First-principles data

Compound; Symmetry; Case; Theory; Remark; Result; lab value
tetragonal ZnPbO2; P4mm; -; DFT-LDA; -; electron band mass 0.64 m₀; -
Sc2In2AlN5; I4mm; -; GGA-PBE; -; average volume per atom 11.7 Å³/atom; -
trigonal tin(IV) oxide; P3121; -; SevenNet-l3i5+D3(BJ) (machine-learned potential); -; average volume per atom 16.2 Å³/atom; SnO2 (P42/mnm): volume = 11.92 Å³/atom (diffraction)
ZrSnHf2Si2O12; C2; -2% uniaxial strain along [010]; DFT-LDA; -; calculated Eg (direct) 3.873 eV; -
orthorhombic TiHfO4; Cmmm; -; GGA-PBE; without LO-TO splitting; maximum zone-center phonon frequency (no LO-TO splitting) 777 cm-1; -
hexagonal YMn3Nb3Ge6; P6mm; -; optB86b-vdW; doubtful: it includes the strain energy of another functional's geometry; E_form -0.33 eV per atom; -
B2 NiGa; Pm-3m; -; DFT-LDA; -; "elastic constant C44 95.43 GPa; polycrystalline Poisson's ratio ν (Hill average) 0.384"; -
orthorhombic LiH2OCl; Cmcm; +1.5% (100) biaxial strain, out-of-plane dimension fixed; GGA-PBE; -; electron band mass 0.48 m₀; -